compound; symmetry; case; theory; remark; result; lab value
Al5P2As2Sb; Imm2, No. 44; -; HSE06+D3(BJ); -; theoretical minimum direct band gap 1.674 eV; -
Ta2NbSi6; C222, No. 21; +1.2% uniaxial strain along [010]; DFT (PBE); -; atomic volume 14.8 Å^3/atom; -
CrBr2 (chromium(II) bromide); P42/mnm, No. 136; -; PBE+D3(BJ); -; formation energy from the elements -0.84 eV/atom; CrBr2 (monoclinic, C2/m): formation enthalpy -302.1 kJ/mol (298 K)
Ru2NiAl3; Cmmm; +0.75% biaxial strain in the (001) plane; SevenNet-l3i5 (machine-learned potential); -; "E_strained − E_unstrained 1.280 meV atom⁻¹; mean biaxial stress (tension positive) 2.040 GPa"; -
ordered Al0.625Ga0.375; C2/m, No. 12; -; PET-OMAD-S (machine-learned potential); doubtful; bulk elastic modulus 70 GPa; -
A-type lutetium oxide; P-3m1, No. 164; +0.8% uniaxial strain along [0001]; DFT (PBE); -; theoretical minimum direct band gap 4.047 eV; unstrained Lu2O3 (cubic, Ia-3): band gap 5.8 eV
brownmillerite barium indate; -; -1% uniaxial strain along [100]; DFT (PBEsol); -; "E_strained − E_unstrained 0.510 meV atom⁻¹; uniaxial stress (tension positive) -0.884 GPa"; -
GePbCSn; P3m1, No. 156; -; DFT-LDA; doubtful: it includes the strain energy of another functional's geometry; formation energy from the elements 0.79 eV/atom; -
diamond (carbon); -; -; DFT (PBEsol); without LO-TO splitting; maximum zone-center phonon frequency (no LO-TO splitting) 1305 cm⁻¹; highest zone-centre phonon 1332 cm⁻¹ (diamond, single crystal, Raman)
Ba3NiNb2O9; P-3m1; -; PBE+U; -; atomic volume 14.0 Å^3/atom; -
PbTiO3 (lead titanate); Pm-3m, No. 221; on the lattice of PbHfO3; DFT (PBE); -; "Poisson's ratio (Voigt–Reuss–Hill average) 0.239; isotropic aggregate V_P 4.805 km/s; aggregate shear-wave velocity V_S 2.813 km/s; θ_D from the mean sound velocity 382.4 K"; "unstrained PbTiO3 (phase not stated): Poisson's ratio 0.2 (approximate, ceramic with PbTiO3 main phase); unstrained PbTiO3 (P4mm): Debye temperature 337 K (polycrystal, calorimetric, specific heat)"
willemite-II Si3N4; I-43d; +2.25% shear strain between [001] and [110]; DFT (PBE); without LO-TO splitting; maximum zone-center phonon frequency (no LO-TO splitting) 912 cm⁻¹; unstrained Si3N4 (P63/m): highest zone-centre phonon 1047 cm⁻¹ (Raman)
HfZr2GeO8; P-4m2; at 4 GPa; DFT (PBEsol); -; atomic volume 10.6 Å^3/atom; -
GaInO3; R-3c, No. 167; -; SCAN; -; theoretical minimum direct band gap 2.101 eV; GaInO3 (β-Ga2O3 type, C2/m): band gap 3.3 eV (approximate)
Hf2NbVN4; C2/m; -; SevenNet-l3i5 (machine-learned potential); -; atomic volume 10.8 Å^3/atom; -
PbMnO2; R-3m; -; DFT (PBE); -; "ρ_calc 8.675 g cm⁻³; average nearest-neighbour interatomic distance 2.282 angstrom; lattice parameter along the a axis 3.141 angstrom; unit-cell edge length c 19.77 angstrom; avg. NN distance at the Pb site (6 neighbors) 2.934 angstrom"; -
Cr3Si-type Nb3Pt; -; -; DFT-LDA; -; DOS within ~0.2 eV of E_F 1.245 states/eV per atom; -
La3BiAl2O9; P4/mmm, No. 123; -; DFT (PBEsol); doubtful; DOS within ~0.4 eV of E_F 0.259 states/eV per atom; -
Fe3PtNi8; Pmmm; -; DFT (PBEsol); -; atomic volume 11.1 Å^3/atom; -
CuPt-ordered In0.5Ga0.5P; R3m, No. 160; at 1 GPa; DFT (PBEsol); -; atomic volume 22.4 Å^3/atom; -
pyrochlore Y2Hf2O7; Fd-3m; +1% uniaxial strain along [110]; DFT (PBE); -; "ρ_calc 7.383 g cm⁻³; average nearest-neighbour interatomic distance 2.127 angstrom; shortest Y–X distance (X in the first shell) 2.271 angstrom; longest Y–neighbour distance in the first coordination sphere 2.538 angstrom; mean ε_trans -0.265 %"; -
RbBa4Sb3O; I4/mcm, No. 140; +2% biaxial strain in the (001) plane, other dimensions held; DFT (PBE); -; "E_strained − E_unstrained 4.741 meV atom⁻¹; mean biaxial stress (tension positive) 1.011 GPa"; -
Bi2RuAlO6; I4/m, No. 87; -; DFT-LDA; -; formation energy from the elements -1.82 eV/atom; -
IrPt; C2/m; at 4 GPa; DFT (PBE); -; atomic volume 14.9 Å^3/atom; -